* InAs₇Se₁₂ [Pc]: r²SCAN+rVV10 crystal density 5.25 g/cm3, energy of cohesion 2.99 eV/atom
* SnLaF [P4/nmm]: DFT (r2SCAN) magnetic moment per atom 0.00 μB per atom
* disodium disilicate [P2₁/c]: DFT (r2SCAN) volume per atom 12.9 Å3/atom; vs experiment: volume = 12.80 Å³/atom (diffraction)
* Fe3OF5 [Cmmm]: r²SCAN+U crystal density 4.37 g/cm3, E_compound − E_competing phases 21 meV atom⁻¹
* Co₄Mn₃As₄ [P-43m]: a learned potential, quasi-harmonic to first order, on a structure that the potential relaxed and DFT didn't MLIP-predicted c-axis CTE at 300 K 12.8 ppm/K
* Fe₂YLuLi₂H₁₂ [P-4m2]: DFT (r2SCAN) volume per atom 7.9 Å3/atom
* GaRhMg [P-3m1], (0001)-oriented surface: DFT (r2SCAN) workfunction 3.33 eV
* La6Al14Sn18Ge2Sb19 [P-3m1]: DFT (r2SCAN) volume per atom 32.0 Å3/atom
* BeHf₂B₃ [P6/mmm]: Ziman's formula (on r²SCAN's electron-phonon coupling, with PBEsol's spin-orbit correction) phonon-limited temperature coefficient of resistivity α (300 K) 0.482 % per K
* GaLuO₃ [P6₃cm]: hybrid DFT (HSE06) computed minimum direct energy gap 4.64 eV, computed band gap with SOC 4.60 eV
* KNaO2 [P63/mmc]: B3LYP volume per atom 15.8 Å3/atom
* AlGaInSb₃ [Imm2]: r²SCAN+rVV10 crystal density 5.21 g/cm3, E_compound − E_competing phases 13 meV atom⁻¹, energy of cohesion 3.17 eV/atom
* Mo₃HfDy₄O₁₄ [R-3]: r²SCAN+U G-modulus 95 GPa, Young modulus 246 GPa
* BaPb3Fe2Nb2O12 [P42nm]: a switching path (energies and Berry phases in r²SCAN+U) intrinsic coercive field 2.6 MV/cm
* TaTi₃N₄ [Pm-3m]: DFT (r2SCAN) formation enthalpy -1.74 eV/atom
* ErLi₅O₄ [P2/c]: DFT (r2SCAN) formation enthalpy -2.46 eV/atom